{"formula": "Zr3N4 (zirconium(IV) nitride)", "sg": "R-3m, No. 166", "xc": "DFT (r2SCAN)", "volume [Å³/atom]": 12.3, "experiment": "Zr3N4 (I-43d): volume = 10.94 Å³/atom (diffraction)"}
{"formula": "C22H14N2", "sg": "P21/c, No. 14", "case": "under an applied pressure of 1 GPa", "xc": "HSE06+D3", "lattice constant a [Å]": 9.310, "lattice constant b [Å]": 5.128, "lattice constant c [Å]": 14.99, "density [g/cm³]": 1.529, "mean distance to the nearest neighbour [Å]": 1.155, "shortest distance from C to its first shell of neighbours [Å]": 1.077}
{"formula": "FeCoCd", "sg": "P3m1", "case": "on the lattice of FeCoIn", "xc": "DFT-PBEsol", "density of states within about 0.2 eV of the Fermi level [states/eV per atom]": 1.104, "spin polarisation near the Fermi level [%]": -65.12, "largest spin moment on one atom [μB]": 2.652}
{"formula": "Br4GeRb2", "sg": "I4/mmm, No. 139", "xc": "PET-MAD-S 1.6 (machine-learned potential)", "energy of formation [eV/atom]": -1.52}
{"formula": "Mg2Pb2SbPAs2", "sg": "P1", "xc": "HLE17", "remark": "doubtful: the gap is so narrow that the bands may be crossed or inverted", "theoretical smallest direct gap [eV]": 0.043}
{"formula": "Ni3Pd3Pt2", "sg": "Pmmm, No. 47", "xc": "DFT (r2SCAN)", "remark": "doubtful", "volume [Å³/atom]": 13.6}
{"formula": "ScTi2Cr3", "sg": "P4/mmm", "case": "+1.2% biaxial strain in the (001) plane", "xc": "DFT-PBEsol", "remark": "doubtful", "net moment [μB/atom]": 0.00}
{"formula": "Ta3CrW2C3", "sg": "P3m1", "xc": "MACE-MPA-0 (machine-learned potential)", "volume [Å³/atom]": 12.7}
{"formula": "CaAt2 (calcium astatide)", "sg": "P-3m1, No. 164", "case": "biaxially strained by +2% in the (0001) plane", "xc": "LDA (VWN)", "hole mass (harmonic mean over directions) [m_e]": 0.549}
{"formula": "BiBr6CdCs", "sg": "P312, No. 149", "xc": "DFT-PBEsol", "elastic constant C33 [GPa]": 11.48, "elastic constant C44 [GPa]": 4.97, "Poisson's ratio (Hill average)": 0.347, "longitudinal speed of sound in a polycrystal [km/s]": 2.038, "transverse speed of sound in a polycrystal [km/s]": 0.987, "elastic Debye temperature [K]": 96.15}
{"formula": "C4H6N2S2Sn", "sg": "Pmmn, No. 59", "case": "under an applied pressure of 1 GPa", "xc": "r2SCAN+rVV10+SOC", "theoretical smallest direct gap [eV]": 4.055}
{"formula": "CrS (chromium(II) sulfide)", "sg": "P63/mmc, No. 194", "case": "biaxially strained by +2.4% in the (0001) plane", "xc": "DFT (LDA)", "energy relative to the unstrained cell [meV/atom]": 3.611, "mean in-plane stress, positive in tension [GPa]": 2.123}